| Formula | Symmetry | Case | Functional | Remark | Result | experiment |
|---|---|---|---|---|---|---|
| ordered Ba0.5Sr0.5Zr0.5Ti0.5O3 | F-43m, No. 216 | - | DFT-PBEsol | - | Voigt–Reuss–Hill shear modulus 101.0 GPa; E_Hill 253.7 GPa; highest Γ-point phonon frequency of the simulation cell 810.1 cm^-1; polycrystalline Poisson's ratio ν (Hill average) 0.256; longitudinal wave velocity of the polycrystalline aggregate 7.299 km/s; polycrystalline shear wave velocity 4.182 km/s | - |
| BCT-ZnO | - | P-for-O substitution, 1 in 16 | PBEsol+D3(BJ) | - | total spin magnetic moment of the cell 1 μ_B; maximum local spin moment 0.229 μ_B | - |
| ordered Ge1.5Si1.5C (11-20) surface | P3m1, No. 156 | 5.0 Å film | DFT-PBE | doubtful: it includes the strain energy of another functional's geometry | surface energy per unit area 0.55 J/m^2 | - |
| fcc Ir | Fm-3m, No. 225 | neutral vacancy, 27-atom cell | DFT-r2SCAN | - | mean radial shift ⟨Δr⟩ of the defect's first neighbours (negative if inward) -0.031 angstrom; largest atomic shift in the host crystal 0.031 angstrom | - |
| HfGe5N4O6 | Cm | - | DFT-HSE06 | - | calculated band gap E_g 2.72 eV | - |
| CaMnSi | P4/nmm | neutral Si vacancy, 24-atom cell, from the pure elements | SevenNet-0 (machine-learned potential) | - | defect formation energy 2.65 eV | - |
| Li2O | Fm-3m | - | DFT-PBE | - | atomic volume 8.3 Å³/atom | volume = 8.23 Å³/atom (diffraction) |
| GaAlNAs | R3m | (11-20) surface, 5.3 Å film | DFT-PBEsol | - | calculated band gap E_g 0.51 eV | - |
| Co3Mn3Si2 | R-3m, No. 166 | - | optB86b-vdW | - | mean density of states in a window of roughly ±0.4 eV centred on E_F 1.100 states/eV per atom; degree of spin polarisation around E_F -4.30 %; maximum local spin moment 2.723 μ_B | - |
| alpha-Fe (001) surface | - | 9.9 Å film | DFT-PBE | - | average nearest-neighbor distance 2.452 angstrom; extent of the slab's atomic coordinates along the surface normal 8.553 angstrom; minimum nearest-neighbour distance 2.443 angstrom | - |
| Nb2Mn2O7 | C2/m, No. 12 | - | MACE-MPA-0 (machine-learned potential) | not the ground state | Θ_D (elastic) 341.2 K | - |
| SnTiBa2O6 | Amm2, No. 38 | neutral Sn on the Ti site, 40-atom cell | PBEsol0 | - | calculated maximum gap around the Fermi energy 4.684 eV; calculated ε(lowest unoccupied) − ε(highest occupied) 4.684 eV | - |
| AlYN2 (11-20) surface | R3m, No. 160 | 5.1 Å film | DFT-PBE | - | E_vac − E_CBM 2.59 eV | - |
| RbCl | R-3m, No. 166 | Se-for-Cl substitution, under +1% of biaxial strain in the (111) plane, 1 in 16 | DFT-PBE | - | total spin magnetic moment of the cell 1 μ_B | - |
| cinnabar-type HgTe (10-10) surface | - | 5.5 Å film | PBEsol+D3(BJ) | - | E_vac − E_CBM 3.74 eV | HgTe (F-43m): electron affinity = 5.5 eV |
| TiZrHfN3 | P3m1, No. 156 | F-for-N substitution (site 4 of 6), 16.7% F | DFT-r2SCAN | - | mean density of states in a window of roughly ±0.4 eV centred on E_F 0.448 states/eV per atom | - |